Computed values

DFT-r2SCAN run on monoclinic TiZn2Al5 (space group C2/m), -1% biaxial strain in the (010) plane finished: unit-cell parameter a = 16.76 Å, cell parameter along the b axis = 3.889 Å, cell length c = 3.856 Å, mass density = 4.168 g/cm3, mean nearest-neighbour distance = 2.613 Å, shortest Al–X distance (X in the first shell) = 2.537 Å
DFT-r2SCAN run on monoclinic NiPtBi3 (space group P21/m) finished: unit-cell parameter a = 7.578 Å, cell parameter along the b axis = 4.087 Å, cell length c = 7.633 Å, mass density = 12.44 g/cm3, mean nearest-neighbour distance = 2.739 Å, interaxial angle β in the conventional cell = 96.09 °
HSE06+D3 run on orthorhombic SO2 (sulfurous anhydride) (space group Aea2), at 2 GPa finished: unit-cell parameter a = 5.804 Å, cell parameter along the b axis = 5.673 Å, cell length c = 5.843 Å, mass density = 2.212 g/cm3, mean nearest-neighbour distance = 1.423 Å, shortest S–X distance (X in the first shell) = 1.423 Å; vs measured: SO2 (Aea2): a = 6.07, b = 5.94, c = 6.14 Å (143 K, diffraction, on the paper's own axes); SO2 (phase not stated) at ambient pressure: density = 1.9 g/cm³
DFT-r2SCAN run on orthorhombic Ru2CoNiSi4 (space group Cmmm), +0.5% biaxial strain in the (010) plane finished: unit-cell parameter a = 5.758 Å, cell parameter along the b axis = 8.028 Å, cell length c = 4.061 Å, mass density = 7.644 g/cm3, mean nearest-neighbour distance = 2.459 Å, shortest Ni–X distance (X in the first shell) = 2.470 Å
r2SCAN+D3(BJ) run on 1T'-tantalum(IV) telluride, +3% biaxial strain in the (100) plane finished: unit-cell parameter a = 14.57 Å, cell parameter along the b axis = 3.771 Å, cell length c = 9.727 Å, mass density = 8.829 g/cm3, mean nearest-neighbour distance = 2.743 Å, shortest Ta–X distance (X in the first shell) = 2.666 Å; vs measured: TaTe2 (C2/m): a = 14.76, b = 3.63, c = 9.32 Å (X-ray diffraction at room temperature, on the paper's own axes); unstrained TaTe2 (monoclinic, C2/m): density = 9.4 g/cm³ (298 K)
r2SCAN+D3(BJ) run on SeOCl2 (space group P21/m), at 1 GPa finished: unit-cell parameter a = 4.088 Å, cell parameter along the b axis = 10.31 Å, cell length c = 4.313 Å, mass density = 3.037 g/cm3, mean nearest-neighbour distance = 1.927 Å, shortest Se–X distance (X in the first shell) = 1.610 Å
DFT-r2SCAN run on cubic RhGe2 (space group Fm-3m) finished: unit-cell parameter a = 5.886 Å, mass density = 8.082 g/cm3, mean nearest-neighbour distance = 2.549 Å
DFT-HSE06 run on rhombohedral Nb2Ru3Sn2 (space group R3m) finished: unit-cell parameter a = 4.416 Å, cell length c = 21.41 Å, mass density = 10.01 g/cm3, mean nearest-neighbour distance = 2.657 Å
DFT-r2SCAN run on orthorhombic NbWRuCo5 (space group Pmm2) finished: unit-cell parameter a = 3.621 Å, cell parameter along the b axis = 3.651 Å, cell length c = 7.261 Å, mass density = 11.63 g/cm3, mean nearest-neighbour distance = 2.532 Å
HSE06+D3 run on rhombohedral Ge2S3H2 (space group R-3), -0.75% biaxial strain in the (0001) plane finished: unit-cell parameter a = 9.775 Å, cell length c = 21.93 Å, mass density = 2.674 g/cm3, mean nearest-neighbour distance = 1.819 Å, shortest H–X distance (X in the first shell) = 1.519 Å, maximum first-shell H–neighbour separation r_max = 1.526 Å
DFT-r2SCAN run on Ag8Cu (space group C2/m), +1.5% biaxial strain in the (100) plane finished: unit-cell parameter a = 9.679 Å, cell parameter along the b axis = 2.906 Å, cell length c = 12.03 Å, mass density = 10.08 g/cm3, mean nearest-neighbour distance = 2.783 Å, shortest Cu–X distance (X in the first shell) = 2.682 Å
DFT-r2SCAN run on orthorhombic NiAl3 (nickel trialuminide) (space group Pmmm), -2.4% biaxial strain in the (010) plane finished: unit-cell parameter a = 2.699 Å, cell parameter along the b axis = 3.700 Å, cell length c = 5.350 Å, mass density = 4.340 g/cm3, mean nearest-neighbour distance = 2.584 Å, shortest Ni–X distance (X in the first shell) = 2.615 Å; vs measured: unstrained NiAl3 (ε, Pnma): density = 3.95 g/cm³